[GGA-PBE] CuAg3Cl4 (P-43m), Mg_Cu defect, 1 in 4: unit-cell parameter a = 5.931 Å, mean dopant-site bond length (CN = 4) = 2.388 Å, change in average atomic volume = 2.222 %
[GGA-PBEsol] Hf6CN5 (P2/m): unit-cell parameter a = 5.532 Å, b lattice parameter = 3.190 Å, c-axis lattice parameter = 7.802 Å, β (conventional cell) = 90.02 deg
[GGA-PBE] Y2Sc3N5 (C2/m): unit-cell parameter a = 10.99 Å, b lattice parameter = 3.305 Å, c-axis lattice parameter = 8.110 Å
[PBE+D3(BJ)] Hf2Te3S3 (Pm): unit-cell parameter a = 5.866 Å, b lattice parameter = 3.682 Å, c-axis lattice parameter = 9.580 Å, ρ = 6.851 g/cc, average nearest-neighbour interatomic distance = 2.551 Å, β (conventional cell) = 101.7 deg
[r²SCAN] rock salt InN (Fm-3m): unit-cell parameter a = 4.662 Å, ρ = 8.443 g/cc, average nearest-neighbour interatomic distance = 2.331 Å, minimum interatomic distance = 2.331 Å [measured: InN (wurtzite, P63mc): density 6810 kg/m³ (300 K)]
[GGA-PBEsol] In3P2Sb (P3m1), S_Sb defect, under +2% of biaxial strain in the (0001) plane ({111} on the underlying cubic axes), 1 in 4: unit-cell parameter a = 4.378 Å, c-axis lattice parameter = 10.36 Å, mean dopant-site bond length (CN = 4) = 2.672 Å, change in average atomic volume = -1.198 %
[GGA-PBE] Zn5S2Se2Te (I-4m2): unit-cell parameter a = 4.046 Å, c-axis lattice parameter = 28.34 Å, ρ = 4.842 g/cc, average nearest-neighbour interatomic distance = 2.450 Å, minimum interatomic distance = 2.393 Å
[r²SCAN] cubic PbZrO3: unit-cell parameter a = 4.161 Å, ρ = 7.982 g/cc, average nearest-neighbour interatomic distance = 2.253 Å, avg. distance from Zr to its 6 NNs = 2.081 Å [measured: a = 4.15 Å (cubic, 573 K), density 7.9826 g/cm³ (cubic perovskite, 520 K, X-ray density from lattice constant)]
[GGA-PBEsol] Ge2SiN4 (R3m), Sb substituting for Ge (4-fold site), 1 in 8: unit-cell parameter a = 5.778 Å, c-axis lattice parameter = 14.13 Å, mean dopant-site bond length (CN = 4) = 1.993 Å, change in average atomic volume = 3.631 %
[GGA-PBE] TiSi2TaC4 (P3m1), P_Si defect (site 1 of 2), 12.5% P: unit-cell parameter a = 3.191 Å, c-axis lattice parameter = 10.99 Å, mean dopant-site bond length (CN = 4) = 1.859 Å, change in average atomic volume = -0.484 %
[r²SCAN] NaBeAs (P6_3/mmc): unit-cell parameter a = 3.817 Å, c-axis lattice parameter = 8.865 Å [measured: a = 3.82, c = 8.948 Å (diffraction)]
[GGA-PBEsol] MoAlB (C2/c), Ga substituting for Al, 1 in 10: unit-cell parameter a = 3.189 Å, b lattice parameter = 13.95 Å, c-axis lattice parameter = 3.094 Å, mean dopant–nearest-neighbour distance = 2.335 Å, change in average atomic volume = -0.061 %
[r²SCAN] Cs2YAgF6 (Fm-3m), Cd substituting for Ag, 1 in 4: unit-cell parameter a = 9.267 Å, mean dopant-site bond length (CN = 6) = 2.481 Å, change in average atomic volume = 1.456 %
[GGA-PBEsol] Ru2CoSn (Fm-3m): unit-cell parameter a = 6.114 Å
[GGA-PBE] Fe2CoPt2Ni3 (C2/m), Zn_Fe defect (site 1 of 2), 12.5% Zn: unit-cell parameter a = 8.989 Å, b lattice parameter = 5.290 Å, c-axis lattice parameter = 5.184 Å, mean dopant-site bond length (CN = 12) = 2.646 Å, change in average atomic volume = 0.410 %
[GGA-PBE] MgCdZn2O4 (Pm): unit-cell parameter a = 5.442 Å, b lattice parameter = 3.361 Å, c-axis lattice parameter = 5.867 Å, β (conventional cell) = 90.51 deg